Calculated properties

Task: estimate the hybrid DFT (HSE06) result for the neutral point defect V_Ag in silver bismuth antimonide (Ag4BiSb) (F-43m, No. 216) (supercell of 24 atoms).
Answer: average DOS within approximately ±0.4 eV of the Fermi level 0.352 states/eV per atom

Q: What does DFT (r2SCAN) give for Ti substituting for Mn in BaSrMn2O5 (P4/mmm) (1 in 8) (remark: not the ground state)?
A: The energy of substitution is -4.02 eV.

In experiments on La2ZnTiO6 (P21/c), the band gap is 3.9 eV (powder, diffuse reflectance).
Q: What does hybrid DFT (HSE06) give for La2ZnTiO6 (P21/c)?
A: The calculated largest Eg near the Fermi energy is 4.747 eV and the calculated energy separation between the highest filled and lowest empty states is 4.747 eV.

Task: estimate the PET-OMat-S (machine-learned potential) result for titanium tantalum niobium carbide (Ti2TaNbC2) (P3m1, No. 156).
Answer: formation energy from the elements -0.60 eV/atom

Task: estimate the DFT (PBEsol) result for the neutral point defect P_In in platinum indium phosphide (Pt4InP) (P4/mmm, No. 123) (24-atom cell, μi = μi(pure element)).
Answer: ΔEf 1.06 eV

Experiment gives undoped Cu2CdSnSe4 (I-42m) a band gap of 0.98 eV.
Q: What does B1WC give for the point defect P_Cu in stannite-type Cu2CdSnSe4 (on 1 of 10 sublattice sites)?
A: The calculated largest Eg near the Fermi energy is 0.826 eV and the calculated energy separation between the highest filled and lowest empty states is 0.826 eV.

Q: What does BEEF-vdW give for the neutral point defect V_Au (site 1 of 2) in intermetallic Sr2Au3Bi (Fmmm, No. 69) (36-atom cell, μi = μi(pure element)) (remark: doubtful: it includes the strain energy of another functional's geometry)?
A: The ΔEf is 0.77 eV.

Task: estimate the PET-OMat-S (machine-learned potential) result for a (0 1 0) slab of magnesium cadmium mercury selenide (Mg2CdHgSe4) (Cm, No. 8) (6.4 Å slab).
Answer: surface energy σ 0.34 J m-2

Task: estimate the PET-OMat-S (machine-learned potential) result for Cu4C4N4SeS3 (R3m, No. 160).
Answer: average volume per atom 18.1 Å³ per atom

Q: What does DFT (PBEsol) give for a thin (100)-oriented layer of CaNiCN (~9 Å thick, indexed on the ordered crystal's axes, outermost Ca replaced by Pb)?
A: The work function φ is 3.84 eV.

Task: estimate the DFT (r2SCAN) result for the point defect Y_Ru in ruthenium boride (Ru2B3) (P63/mmc, No. 194) (with 6.25% yttrium).
Answer: unit-cell edge length a 2.922 Å, c 13.05 Å, average nearest-neighbor distance at the 7-coordinate dopant site 2.402 Å and volumetric strain based on volume per atom 2.995 %

Task: estimate the DFT (PBEsol) result for intermetallic Ti11PbAu4 (Cc, No. 9) (pair in the middle configuration).
Answer: average DOS within approximately ±0.4 eV of the Fermi level 1.123 states/eV per atom

Task: estimate the DSH result for a neutral As-on-Ga antisite (site 2 of 2) in GaBAs2 (Fmm2) (32-atom cell).
Answer: calculated largest Eg near the Fermi energy 0.817 eV and calculated energy separation between the highest filled and lowest empty states 0.817 eV

Task: estimate the hybrid DFT (HSE06) result for a (1 0 0) slab of Cd4MnS4Se (I-4, No. 82) (4.6 Å slab).
Answer: surface energy σ 0.62 J m-2

Q: What does optPBE-vdW give for the (10-10) surface of ScZn2 (P63/mmc) (4.5 Å film) (remark: doubtful: it includes the strain energy of another functional's geometry)?
A: The surface energy σ is 1.27 J m-2.

Task: estimate the hybrid DFT (HSE06) result for a (0 1 0) slab of Mg3SSe2 (Cc, No. 9) (12.4 Å slab).
Answer: calculated E_gap 3.82 eV

Task: estimate the hybrid DFT (HSE06) result for a neutral Si-on-Ti antisite in Fe4TiSi3 (P4/mmm) (32-atom cell).
Answer: calculated largest Eg near the Fermi energy 0.916 eV and calculated energy separation between the highest filled and lowest empty states 0.916 eV

Task: estimate the PBEsol+DMFT result for intermetallic Cr5Co (Cmmm, No. 65).
Answer: long-time d-shell moment in the paramagnet (maximum over sites) 0.850 Bohr magnetons and maximum short-time (τ = 0) d-shell moment 2.060 Bohr magnetons

Q: What does hybrid DFT (HSE06) give for the point defect Sc_Pt (10-fold site) in platinum germanide (Pt3Ge2) (Cmcm, No. 63) (on 1 of 18 sublattice sites)?
A: The average DOS within approximately ±0.4 eV of the Fermi level is 0.272 states/eV per atom.

Task: estimate the DFT (PBEsol) result for intermetallic Cr5Mn (C2/m, No. 12).
Answer: K0 287 GPa

Q: What does DFT (r2SCAN) give for the neutral point defect V_Ge in lanthanum palladium zinc germanide (LaPdZnGe2) (I-4m2, No. 119) (25-atom cell, μi = μi(pure element))?
A: The ΔEf is 1.74 eV.

Q: What does rVV10 give for SnAt2 (P63mc, No. 186)?
A: The hole conductivity effective mass (directional harmonic mean) is 0.330 m0, the Hill shear modulus is 7.68 GPa, the Young's modulus (Voigt–Reuss–Hill average) is 20.17 GPa, the elastic stiffness constant C11 is 27.95 GPa and the elastic stiffness constant C12 is 13.16 GPa.

Task: estimate the optB88-vdW result for the neutral point defect S_i in In5Te2SeS2 (C2/m, No. 12) (30-atom cell, μi = μi(pure element)) (remark: doubtful: it includes the strain energy of another functional's geometry).
Answer: ΔEf 0.97 eV

Q: What does DFT (PBEsol) give for the (100) surface of CaZn2GaAl (I-4m2) (6.1 Å film)?
A: The average DOS within approximately ±0.2 eV of the Fermi level is 0.562 states/eV per atom.

Q: What does PBEsol+DMFT give for the point defect Be_Fe in bcc Fe (Im-3m, No. 229) (on 1 of 32 sublattice sites)?
A: The long-time d-shell moment in the paramagnet (maximum over sites) is 1.959 Bohr magnetons and the maximum short-time (τ = 0) d-shell moment is 2.453 Bohr magnetons.

Task: estimate the r2SCAN+rVV10 result for the point defect Pd_Cr in cubic Laves phase NbCr2 (on 1 of 16 sublattice sites).
Answer: energy of substitution 0.21 eV

Task: estimate the BLYP result for the neutral point defect V_Zn (next to 2 Sc, 4 Y and 8 Zn) in intermetallic YScZn6 (P4/mmm, No. 123) (supercell of 32 atoms).
Answer: average DOS within approximately ±0.4 eV of the Fermi level 0.346 states/eV per atom

Q: What does DFT-LDA give for Cu substituting for Ir in IrB (Cmcm) (1 in 16)?
A: The average DOS within approximately ±0.4 eV of the Fermi level is 0.223 states/eV per atom.

Q: What does SCAN give for a neutral Ge vacancy (site 3 of 3) in Ba2MgAl3Ge4 (P-4m2) (30-atom cell)?
A: The average DOS within approximately ±0.4 eV of the Fermi level is 0.310 states/eV per atom.

Measurements on undoped Nb2O5 (orthorhombic, Pbam) find a band gap of 3.5 eV.
Q: What does r2SCAN+D3(BJ) give for the point defect La_Nb in B-Nb2O5 (on 1 of 8 sublattice sites)?
A: The calculated largest Eg near the Fermi energy is 1.224 eV and the calculated energy separation between the highest filled and lowest empty states is 1.224 eV.

Q: What does DFT (PBEsol) give for sodium thorium arsenide (Na2ThAs2) (P-3m1, No. 164) (remark: without LO-TO splitting)?
A: The top zone-centre optical mode is 197 1/cm.

Q: What does hybrid DFT (HSE06) give for a (1 1 1) slab of intermetallic Ra2Sn (Fm-3m, No. 225) (9.8 Å slab)?
A: The calculated E_gap is 0.24 eV.